First-principles data

At the DFT-PBEsol level, Ga7P2As4Sb [R3m] shows a formation energy of -0.3 eV per atom. At the LDA (VWN) level, Ru2NpSi2 [I4/mmm] shows a density of states within about 0.2 eV of the Fermi level of 2.324 states/eV per atom, a spin polarisation near the Fermi level of 75.91 % and a largest spin moment on one atom of 3.298 μB. In experiments on it, the ordered moment is 1.5 μB (for Np). According to SOGGA, ZnNi2Sc2 [Immm] has a calculated band gap of 0.0 eV. According to HLE16, LiCuZnHfS4 [P222] has a hole mass (harmonic mean over directions) of 2.229 m_e. According to DFT (r2SCAN), Lu5TiZn6 [Immm] (on the lattice of Y5TiZn6) has a bulk modulus of 57 GPa. At the rVV10 level, Lu2SeO5 [Aem2] shows a calculated band gap of 2.6 eV. At the DFT (LDA) level, Ta6FeC3S6 [C2/m] shows a density of states within about 0.4 eV of the Fermi level of 0.354 states/eV per atom. According to hybrid DFT (HSE06), AgCu2GaTe4 [I-42m] has a density of states within about 0.2 eV of the Fermi level of 0.525 states/eV per atom. At the AM05 level, TaCoNi2O6 [R3] shows a density of states within about 0.2 eV of the Fermi level of 0.715 states/eV per atom, a spin polarisation near the Fermi level of -80.53 % and a largest spin moment on one atom of 2.670 μB. At the DFT (r2SCAN) level, Li7Nb12S24 [P-1] shows a bulk modulus of 62 GPa. At the DFT-PBEsol level, Pd3Co2 [C2/m] shows a density of 11.06 g/cm³, a mean distance to the nearest neighbour of 2.590 Å, a lattice constant a of 8.395 Å, a lattice constant b of 3.717 Å, a lattice constant c of 5.927 Å and a β of the conventional cell of 134.8 °. According to DFT (r2SCAN), NbMo2VS8 [P2/m] has a formation energy of -0.8 eV per atom. At the r2SCAN+rVV10 level, InFe6Ge [P4/mmm] (remark: doubtful: it includes the strain energy of another functional's geometry) shows a formation energy of 0.0 eV per atom. According to DFT-PBEsol, Pt2NiFe9Mn3 [Cm] (remark: doubtful) has a volume of 12 Å³ per atom. According to HSEsol+SOC, IrMoSi [Pnma] has a calculated band gap of 0.0 eV. According to vdW-DF3-opt1, Sn3MgSr2 [Cm] has a volume of 29 Å³ per atom. According to hybrid DFT (HSE06), SrCrO2 [P4/mmm] (-1% biaxial strain in the (100) plane) has a lattice constant c of 3.398 Å, a density of 5.290 g/cm³, a mean distance to the nearest neighbour of 2.141 Å, a shortest distance from Cr to its first shell of neighbours of 1.977 Å, a longest distance from Cr to its first shell of neighbours of 2.005 Å and a strain normal to the (100) plane of 0.437 %. At the DFT (LDA) level, Ba2NiO3F [P4/nmm] (remark: doubtful: it includes the strain energy of another functional's geometry) shows a formation energy of -2.7 eV per atom. At the SG4 level, CsHBr2 [I4/mcm] shows an elastic constant C33 of 13.06 GPa, an elastic constant C44 of 4.04 GPa, a Poisson's ratio (Hill average) of 0.282, a longitudinal speed of sound in a polycrystal of 2.032 km/s, a transverse speed of sound in a polycrystal of 1.120 km/s and an elastic Debye temperature of 113.7 K. At the MACE-MPA-0+D3(BJ) (machine-learned potential) level, Mo3SSe5 [Cm] (-1.5% biaxial strain in the (001) plane) shows a volume of 19 Å³ per atom. At the r2SCAN+rVV10 level, ordered CdAl0.5In1.5S4 [R-3m] shows a formation energy of -1.0 eV per atom. According to rVV10, Sr3Bi2O4Te2 [R-3m] has a mean electron effective mass of 0.48 electron masses. At the DFT (LDA) level, CS14 [R-3m] (at 1 GPa) (remark: without LO-TO splitting) shows a highest zone-center phonon frequency of 1531 cm⁻¹. According to DFT (LDA), Hf2RuPdP2 [P-4m2] has a mean electron effective mass of 0.66 electron masses.